Computed values

O6 Sb2 Sn1 Sr1 (R3), at 4 GPa by r²SCAN → volume 15 Å³ per atom
Co3 N1 (P6_322), +1.5% uniaxial strain along [0001] by MACE-MPA-0 (machine-learned potential) → volume 9 Å³ per atom
C1 Cu1 Ir1 Sr2 (P4/mmm) by LDA (remark: doubtful: it includes the strain energy of another functional's geometry) → formation energy 0.0 eV per atom
Ag1 F6 K1 Ti1 (P312) by SCAN0 → theoretical band gap 5.6 eV
C1 Nb1 (Cmcm) by PET-OMat-S (machine-learned potential) → volume 13 Å³ per atom; vs experiment: C1 Nb1 (Fm-3m): volume 11.16 Å³/atom (diffraction)
Al1 In1 N3 Sc1 (C2/m) by MACE-MPA-0 (machine-learned potential) → bulk modulus 197 GPa
Pb3 Pt1 S7 Te1 (R3m), on the lattice of Sn3PtS7Te by PBEsol (remark: doubtful: differences from other cells or methods may come from unequal k-meshes, smearings or other settings) → lowest optical phonon at the zone centre (negative if imaginary) -51.35 cm⁻¹
Al2 Cd3 Te6 (R3) by r²SCAN → static dielectric constant 10
Hf1 Ru2 Si2 (I4/mmm) by RPA@r2SCAN → formation energy -0.7 eV per atom
GaPO2Se2 (P1) by r2SCAN+D3(BJ)-ATM → mean electronic relative permittivity 4.238, long-wavelength refractive index (mean over directions) 2.059
Mg1 S3 Se1 Zn3 (Amm2) by HSE06 → volume 21 Å³ per atom
ordered Cs1.5K0.5Te (P-4m2) by PBEsol → hole mass (harmonic mean over directions) 1.735 m_e, shear modulus (Hill average) 4.37 GPa, Young's modulus (Hill average) 11.68 GPa, elastic constant C11 17.57 GPa, elastic constant C12 10.05 GPa